First-principles data

1. SnO2 in P3221: HSE06@PBE calculated bandgap energy 3.43 eV [measured: SnO2 (P42/mnm): band gap 3.47 eV (298 K)]
2. NiTi2 in Fm-3m, cubic: AM05 calculated bandgap energy 0.00 eV
3. Ba2ZrTiO6 in Fm-3m, cubic: RPBE calculated bandgap energy 2.47 eV [measured: Ba2ZrTiO6 (alloy, Pm-3m): band gap 3.3 eV (diffuse reflectance)]
4. cubic GeTe, +3% equibiaxial strain in (001), other strain components zero: GGA-PBE calculated bandgap energy 0.51 eV [measured: unstrained GeTe (distorted rock salt, R3m): band gap 0.6 eV]
5. La2MnHfO6 in P4/mmm, tetragonal, 6 GPa: GGA-PBEsol calculated bandgap energy 0.00 eV
6. WO3 in P-421m, tetragonal: HSE calculated bandgap energy 2.32 eV [measured: WO3 (P21/c): band gap 2.7 eV (indirect)]
7. Mn2SSe in P3m1, trigonal, lattice fixed to that of Zn2SSe: GGA-PBEsol calculated bandgap energy 0.00 eV
8. Pb2InTaO6 in P4/mmm, tetragonal: DFT-LDA calculated bandgap energy 1.55 eV